First-principles data

Formula, Space group, Theory, Result, observed
cesium rubidium cadmium hydride (CsRbCdH₄), "Cmcm, #63", r2SCAN, splitting of the top two valence bands 0.08 eV, -
Ti5Mo3, Pmm2, r2SCAN, bulk modulus 150 GPa, -
lanthanum gold germanide (LaAu₃Ge), "Cm, #8", r2SCAN, mean La Bader volume 22.3 Å^3; mean Au Bader volume 23.3 Å^3; mean Ge Bader volume 16.4 Å^3, -
Ba₂Pd₅Bi₃ intermetallic, "Ibam, #72", r2SCAN+rVV10, DOS(E_F) 0.65 per eV per atom, -
Sr3Ca12Zn, P4/mmm, r2SCAN, zinc electric field gradient (V_zz) 3.44 ×10²¹ V/m²; electric field gradient asymmetry η at the zinc nucleus 0.00; Zn quadrupolar coupling constant C_Q (absolute value) 10.1 MHz; highest Zn NQR frequency 3.04 MHz, -
Li₂WO₄-IV, "C2/c, #15", r2SCAN, V/N 10.3 Å³/atom, volume = 10.36 Å³/atom (diffraction)
Ba2AuP2, C2/m, r2SCAN+rVV10, ΔE_f -1.07 eV/atom, -
Hf3Cu4Zn2, C2/m, r2SCAN, theoretical band-gap energy 0.00 eV, -